Simulation summary

compound	symmetry	case	functional	remark	result	expt.
rhombohedral B₂SbAs	#160	neutral boron vacancy (next to 1 As and 3 Sb), supercell size: 32 atoms, reference: pure elements	r²SCAN	-	formation enthalpy 0.8 eV	-
α-quartz GeO2	P3121	(0001) surface, 11.5 Å film	GGA-PBE	-	calculated minimum direct energy gap 3.568 eV	bulk GeO2 (hexagonal, quartz type, P3121): band gap 6.6 eV
Cs2Rb	Fmmm	(010) surface, 15.1 Å film	GGA-PBEsol	-	specific surface energy 0.1 J/m^2	-
tetragonal CuAg(001) surface	#129	film thickness 21.5 Å	GGA-PBEsol	-	average DOS within approximately ±0.2 eV of the Fermi level 0.293 states/eV per atom	-
rhombohedral AuSbTe₂(112̄0) surface	#160	film thickness 8.3 Å	GGA-PBE	-	workfunction 5.0 eV	-
GaAl4As4Sb	Cm	Ge substituting for As (site 4 of 4), 1 in 12	PET-OMat-S (machine-learned potential)	-	substitution energy E_sub 1.4 eV	-
orthorhombic Sn₂ZnO₅(001) surface	#63	film thickness 10.4 Å	GGA-PBE	-	mean nearest-neighbour (NN) spacing 2.005 Å; slab thickness between the outermost nuclei 8.772 Å; shortest interatomic distance 1.903 Å	-
orthorhombic NbTi₄N₅(001) surface	#71	film thickness 22.6 Å	DFT-LDA	-	workfunction 3.1 eV	-
rhombohedral Zn₃Mg₂Te₅(010) surface	#160	film thickness 6.6 Å	HSE06+D3(BJ)-ATM	-	electron affinity (EA) 3.3 eV	-
monoclinic ZnPdMg₄(100) surface	#12	film thickness 5.0 Å	GGA-PBE	-	average DOS within approximately ±0.2 eV of the Fermi level 0.500 states/eV per atom	-
BiSb₃Se₂Te₄	-	2D sheet	HSEsol	-	valence band maximum below the vacuum level 5.3 eV	-
cubic AuScGe	#216	-	GGA-PBE	-	volume 21 A^3/atom	AuScGe (P63mc): volume 18.34 Å³/atom (diffraction)
BeZnSe2	R3m	-	HSE06@PBE	-	calculated largest energy gap near the Fermi level 3.308 eV; calculated HOMO-LUMO gap 3.308 eV	-
CoNi3O4	Cmmm	Ga substituting for Co, 1 in 4	GGA-PBE	doubtful	average DOS within approximately ±0.4 eV of the Fermi level 0.621 states/eV per atom; total spin moment ms of the cell 31.7 μ_B	-
trigonal GaInSc₂O₆(101̄0) surface	#164	film thickness 5.8 Å	rSCAN	-	calculated minimum direct energy gap 2.217 eV	-
hexagonal Mo₃KTe₃(0001) surface	#176	film thickness 9.1 Å	GGA-PBEsol	-	specific surface energy 0.9 J/m^2	-
rhombohedral GaAg₂Sr	#166	calcium-on-strontium substitution, 25% Ca-doped	GGA-PBE	-	average DOS within approximately ±0.4 eV of the Fermi level 0.479 states/eV per atom	-
cubic TiS2	Fd-3m	-	PET-MAD-S 1.6 (machine-learned potential)	-	ΔEf -1.5 eV atom⁻¹	TiS2 (P-3m1): formation enthalpy -407.1 kJ/mol, or -1.4064 eV/atom (298 K)
monoclinic Ga₃TlGe₄Te₄	#8	2D sheet, 1L nanosheet	revPBE+D3(BJ)	doubtful	electron affinity (EA) 4.3 eV	-
monoclinic sodium hydroxide(010) surface	-	film thickness 6.7 Å	HSE06@PBE	-	electron affinity (EA) 1.3 eV	-
vulcanite CuTe	Pmmn	sheet, 1 layer	r²SCAN+D3(BJ)	-	mean nearest-neighbour (NN) spacing 2.586 Å; thickness between the outermost atoms 3.828 Å; a-axis length 3.256 Å; unit-cell parameter b 3.935 Å	-
MnSeO3	Pnma	(100) surface, 12.0 Å film	MS2	not the ground state	maximum site-projected spin moment 4.547 μ_B	-
HfTaSi	Fmmm	-	GGA-PBE	-	average DOS within approximately ±0.2 eV of the Fermi level 0.567 states/eV per atom	-
GaSe	-	sheet, under +2% of biaxial strain in its plane	GGA-PBE	-	electron affinity (EA) 4.1 eV	-